Task: estimate the rev-vdW-DF2 result for MnPS$_{3}$ (No. 12) (uniaxial [100] strain of -4.5%, laterally clamped).
Answer: largest spin moment on one atom 4.099 μB, energy relative to the unstrained cell 14.03 meV/atom and uniaxial stress, positive in tension -5.033 GPa
When unstrained MnPS3 (monoclinic layered, antiferromagnetic, C2/m) is measured, the ordered moment is 4.43 μB (for Mn, neutron powder diffraction).

Task: estimate the PBE result for MnCdSe$_{2}$ (No. 122).
Answer: largest spin moment on one atom 4.062 μB

Q: What does rSCAN give for ordered MnSe$_{0.5}$Te$_{0.5}$ (No. 10)?
A: The largest spin moment on one atom is 4.269 μB.

Q: What does PBE give for MnCo6Pt (P4/mmm) (+1.5% biaxial strain in the (100) plane, other dimensions held)?
A: The largest spin moment on one atom is 2.428 μB.

Q: What does r2SCAN give for Ni$_{3}$NF$_{12}$ (No. 229)?
A: The largest spin moment on one atom is 1.510 μB.

Q: What does PBE+U give for ZnCr$_{3}$YO$_{8}$ (No. 156)?
A: The largest spin moment on one atom is 2.650 μB.

Task: estimate the r2SCAN result for MnBaP$_{2}$O$_{7}$ (No. 2).
Answer: largest spin moment on one atom 4.570 μB

Task: estimate the BLYP result for Ga$_{3}$Ti$_{2}$Hf$_{3}$ (No. 193) (under biaxial strain of +1.6% in the (0001) plane).
Answer: largest spin moment on one atom 0.000 μB

Q: What does PBE give for Lu$_{2}$FeLaO$_{6}$ (No. 38)?
A: The largest spin moment on one atom is 3.878 μB.

Q: What does r²SCAN+rVV10 give for Al$_{2}$RuLa$_{3}$O$_{9}$ (No. 65) (remark: doubtful)?
A: The largest spin moment on one atom is 0.365 μB.

Q: What does PBE+U give for MnV$_{3}$O$_{4}$F$_{4}$ (No. 40)?
A: The largest spin moment on one atom is 4.130 μB.

Q: What does r2SCAN give for spinel MnSc$_{2}$Se$_{4}$ (uniaxial strain ε = -3% along [001])?
A: The largest spin moment on one atom is 4.336 μB.
When unstrained MnSc2Se4 (Fd-3m) is measured, the ordered moment is 3.57 μB (for Mn, 1.25 K, neutron powder diffraction).

Task: estimate the r2SCAN result for NbNi$_{4}$Li$_{3}$O$_{8}$ (No. 12).
Answer: largest spin moment on one atom 1.650 μB

Task: estimate the PBE result for a two-dimensional crystal of CuCl$_{2}$ (uniaxial strain of +3% in the sheet plane, transverse to the shortest primitive vector, no Poisson relaxation).
Answer: largest spin moment on one atom 0.058 μB, energy relative to the unstrained cell -0.481 meV/atom and uniaxial stress, positive in tension 0.083 N/m

Q: What does PBE give for Cd$_{2}$Ni$_{9}$Y (No. 194)?
A: The largest spin moment on one atom is 0.400 μB.

Task: estimate the PBE result for Al$_{3}$VO$_{6}$ (No. 146).
Answer: largest spin moment on one atom 1.827 μB